We ran DFT (LDA) on ZrSnSe₄ [No. 10] and found that its density of states within about 0.2 eV of the Fermi level is 0.265 states/eV per atom.
When ZrTi₂NbN₄ [No. 160] is calculated with DFT (PBE), the density of states within about 0.2 eV of the Fermi level is 0.394 states/eV per atom.
We ran MACE-MPA-0 (machine-learned potential) on BiPTa₂O₄Se₄ [No. 8] and found that its shear modulus (Hill average) is 14.85 GPa, its Young's modulus (Hill average) is 37.08 GPa, its highest zone-centre vibration of the computed cell is 805.0 cm⁻¹, its energy of mixing from BiTaO2Se2 and PTaO2Se2 in the Pm structure is -13.08 meV/atom, its Poisson's ratio (Hill average) is 0.249 and its longitudinal speed of sound in a polycrystal is 2.683 km/s.
When ordered Mg₀.₅Zn₀.₅O [No. 166] is calculated with DFT (PBEsol), the lattice constant a is 3.006 Å, the lattice constant c is 14.61 Å, the density is 5.303 g/cm³, the mean distance to the nearest neighbour is 2.111 Å and the shortest distance between two atoms is 2.102 Å.
We ran DFT (LDA) on the (010) surface of BaZn2As2 [Pnma] (6.3 Å film) and found that its electron affinity is 3.74 eV.
We ran rev-vdW-DF2 on an isolated sheet of TaMoAs₂I₂ [No. 8] (1-layer) (remark: doubtful) and found that its density of states within about 0.2 eV of the Fermi level is 0.374 states/eV per atom.
We ran PBE+D3(BJ) on an isolated sheet of ordered TaS₀.₅Se₁.₅ [No. 6] (2 monolayers) and found that its density of states within about 0.2 eV of the Fermi level is 0.713 states/eV per atom.
When the rocksalt strontium oxide (110) surface [No. 225] (slab thickness = 9.0 Å) is calculated with HSE06@PBE, the calculated smallest direct gap is 3.011 eV. In the lab, bulk SrO (NaCl structure, Fm-3m) shows a smallest direct gap of 5.79 eV (2 K, at X).
We ran SevenNet-l3i5 (machine-learned potential) on the neutral V_{In} defect in Ac₃In [No. 194] (24-atom host supercell, Ac-rich regime) and found that its defect formation energy is 0.68 eV.
We ran DFT (PBEsol) on the GaAlNP (11-20) surface [No. 160] (slab thickness = 7.1 Å) and found that its calculated smallest direct gap is 0.927 eV.
We ran PBE+D3(BJ) on an isolated sheet of BiTaS₂Se₂ [No. 8] (2 monolayers) and found that its mean distance to the nearest neighbour is 2.548 Å, its height between the outermost atoms is 9.694 Å and its mean spacing of the layers is 6.103 Å.
We ran DFT (PBEsol) on the neutral Oᵢ defect in YScSi₂O₇ [No. 5] (pure-element reservoirs, 33-atom supercell) and found that its defect formation energy is 1.59 eV.
We ran optB88-vdW on the BaNi₂As₂ (001) surface [No. 12] (slab thickness = 3.9 Å) and found that its density of states within about 0.2 eV of the Fermi level is 0.555 states/eV per atom.
We ran DFT (r2SCAN) on the Cu_{Au} defect in β-Ti₃Au [No. 223] (substituted fraction x = 1/8) and found that its lattice constant a is 5.077 Å, its mean distance from the doped site to its 12 nearest neighbours is 2.816 Å and its change in volume per atom is -0.709 %.
We ran HSE06@PBE on the (110) surface of AlSb [F-43m] (6.6 Å film) and found that its electron affinity is 4.62 eV. Experimentally, it has an electron affinity of 3.6 eV ((110) face, photoelectric threshold minus the band gap).
We ran optB88-vdW on the (110) surface of CoRhAl2 [P4/mmm] (8.3 Å film) (remark: doubtful) and found that its work function is 4.82 eV.
When the neutral Wᵢ defect in HfWO₅ [No. 6] (pure-element reservoirs, 28-atom supercell) is calculated with PW91 (remark: doubtful: it includes the strain energy of another functional's geometry), the defect formation energy is 1.85 eV.
We ran hybrid DFT (HSE06) on the ordered PbSe₀.₅Te₀.₅ (11-20) surface [No. 166] (slab thickness = 4.4 Å) and found that its calculated band gap is 1.86 eV. In the lab, bulk PbSe0.5Te0.5 (alloy, Fm-3m) shows a band gap of 0.3 eV (300 K, optical gap).
We ran DFT (PBE) on GeSc₂Se₂S₂ [No. 44] and found that its calculated band gap is 0.61 eV.
We ran DFT (PBEsol) on the (110) surface of CaLaCd2 [Fm-3m] (8.1 Å film) and found that its density of states within about 0.2 eV of the Fermi level is 1.003 states/eV per atom.
We ran DFT (LDA) on the ilmenite-type lithium niobate (0001) surface (slab thickness = 18.5 Å) and found that its surface energy is 0.38 J/m².
When HfZr₅Au₂Ag [No. 42] is calculated with DFT (r2SCAN), the volume is 21.0 Å³ per atom.
When the TiNbGe₄ (110) surface [No. 22] (slab thickness = 6.5 Å) is calculated with DFT (PBEsol), the surface energy is 1.64 J/m².
When the Bh CoPt (11-20) surface [No. 187] (slab thickness = 9.4 Å) is calculated with DFT (PBEsol), the mean distance to the nearest neighbour is 2.480 Å, the distance between the film's outermost nuclei is 7.978 Å and the shortest distance between two atoms is 2.367 Å.